Q: What does CHGNet 0.3.0+D3(BJ) (machine-learned potential) give for antifluorite Li2S ((001)-plane biaxial strain: -1%)?
A: The volume per atom is 14 Å³ per atom.
In experiments on unstrained Li2S (Fm-3m), the volume is 15.62 Å³/atom (diffraction).

Task: estimate the DFT (PBEsol) result for TaSbO5 (space group I4mm).
Answer: volume per atom 19 Å³ per atom

Q: What does MACE-MPA-0 (machine-learned potential) give for the potassium zinc oxide K2Zn6O7 (space group P4_2/mnm) ((001)-plane biaxial strain: -0.8%)?
A: The volume per atom is 14 Å³ per atom.
When unstrained K2Zn6O7 (P42nm) is measured, the volume is 13.20 Å³/atom (diffraction).

Task: estimate the DFT (PBEsol) result for the potassium scandium tin oxide KScSn2O6 (space group P4/mmm).
Answer: volume per atom 13 Å³ per atom

Q: What does r2SCAN meta-GGA give for intermetallic IrSn2 (space group Fm-3m)?
A: The volume per atom is 21 Å³ per atom.
In experiments on it, the volume is 21.22 Å³/atom (diffraction).

Q: What does PBE+D3(BJ) give for ordered Zn0.25Cd0.75Te (space group P-43m) (uniaxially strained by -3.6% along [110])?
A: The volume per atom is 32 Å³ per atom.

Q: What does PBE+U give for the sodium vanadium chromium oxide NaV4Cr3O12 (space group P1)?
A: The volume per atom is 10 Å³ per atom.

Task: estimate the DFT (PBE) result for ordered Hf0.25Ti0.75N (space group P4/mmm) ((100)-plane biaxial strain: -1.5%).
Answer: volume per atom 10 Å³ per atom

Task: estimate the PET-OMAD-S (machine-learned potential) result for the hafnium oxide HfO2 (space group P6_422) (under 4 GPa).
Answer: volume per atom 11 Å³ per atom
Experimentally, HfO2 (P21/c) at ambient pressure has a volume of 11.53 Å³/atom (diffraction).

Task: estimate the r2SCAN meta-GGA result for MgCd4Zn3O8 (space group Pm) (+1.2% uniaxial strain along [001]).
Answer: volume per atom 14 Å³ per atom

Task: estimate the MACE-MPA-0 (machine-learned potential) result for CV2 (space group P-3m1) ((0001)-plane biaxial strain: +1.5%).
Answer: volume per atom 11 Å³ per atom
In the lab, unstrained CV2 (Pbcn) shows a volume of 10.99 Å³/atom (diffraction).

Q: What does r2SCAN meta-GGA give for Rh (space group Fm-3m)?
A: The volume per atom is 14 Å³ per atom.
In experiments on it, the volume is 13.75 Å³/atom (diffraction).

Task: estimate the PET-OMat-S+D3(BJ) (machine-learned potential) result for ZnGeCSe (space group I2_12_12_1) (under 10 GPa).
Answer: volume per atom 15 Å³ per atom

Q: What does r2SCAN meta-GGA give for the cesium cadmium lead bromide Cs2CdPbBr6 (space group P4/mmm) ((100)-plane biaxial strain: -1.5%)?
A: The volume per atom is 37 Å³ per atom.

Q: What does PET-OMat-S (machine-learned potential) give for ordered Ta0.5Nb0.5Ru3 (space group P4/mmm) ((100)-plane biaxial strain: +1.5%)?
A: The volume per atom is 15 Å³ per atom.

Q: What does DFT (PBE) give for the lithium tantalum oxide Li5TaO5 (space group C2/m)?
A: The volume per atom is 10 Å³ per atom.

Task: estimate the PET-OMat-S (machine-learned potential) result for the copper gallium sulfide CuGaS2 (space group P3m1) ((0001)-plane biaxial strain: -1%).
Answer: volume per atom 19 Å³ per atom
Experimentally, unstrained CuGaS2 (I-42d) has a volume of 18.72 Å³/atom (diffraction).

Q: What does PET-OMat-S (machine-learned potential) give for the hafnium zirconium titanium nitride HfZrTiN3 (space group C2/m)?
A: The volume per atom is 11 Å³ per atom.

Task: estimate the DFT (PBE) result for intermetallic Pt2BeAg (space group Fm-3m).
Answer: volume per atom 15 Å³ per atom

Q: What does DFT (PBEsol) give for Ta3SbO10 (space group Pm) (+1.6% uniaxial strain along [100])?
A: The volume per atom is 17 Å³ per atom.

Q: What does DFT (PBEsol) give for Mo2NbN3 (space group P-6) (+1.5% uniaxial strain along [0001])?
A: The volume per atom is 11 Å³ per atom.

Task: estimate the SCAN result for wurtzite CdS (space group P6_3mc).
Answer: volume per atom 25 Å³ per atom
When it is measured, the volume is 25.12 Å³/atom (diffraction).

Task: estimate the PBE+D3(BJ) result for NbW2MoS8 (space group P3m1) (+0.8% biaxial strain in the (0001) plane).
Answer: volume per atom 18 Å³ per atom

Task: estimate the PET-OMat-S (machine-learned potential) result for Ga3NP2 (space group P3m1).
Answer: volume per atom 18 Å³ per atom

Task: estimate the DFT-LDA result for the lead zinc telluride PbZnTe2 (space group P-4m2).
Answer: volume per atom 36 Å³ per atom

Task: estimate the MACE-MPA-0 (machine-learned potential) result for ZnSiN2 (space group P3m1).
Answer: volume per atom 11 Å³ per atom

Q: What does PBE+D3(BJ) give for the silver cadmium nitride AgCdN (space group P6_3/mmc)?
A: The volume per atom is 15 Å³ per atom.

Task: estimate the DFT (PBE) result for the titanium oxide TiO2 (space group P3_121).
Answer: volume per atom 20 Å³ per atom
In the lab, TiO2 (P42/mnm) shows a volume of 10.39 Å³/atom (diffraction).

Task: estimate the DFT (PBEsol) result for ordered W0.5Mo0.5 (space group R-3m) (under 3 GPa).
Answer: volume per atom 16 Å³ per atom

Q: What does rev-vdW-DF2 give for BPS4 (space group I222) ((001)-plane biaxial strain: +3.6%)?
A: The volume per atom is 22 Å³ per atom.
Experimentally, unstrained BPS4 (I222) has a volume of 22.15 Å³/atom (diffraction).

Task: estimate the WC result for BiCuNF (space group P3m1).
Answer: volume per atom 17 Å³ per atom

Q: What does DFT (PBEsol) give for intermetallic Co2Cu3 (space group R-3m)?
A: The volume per atom is 11 Å³ per atom.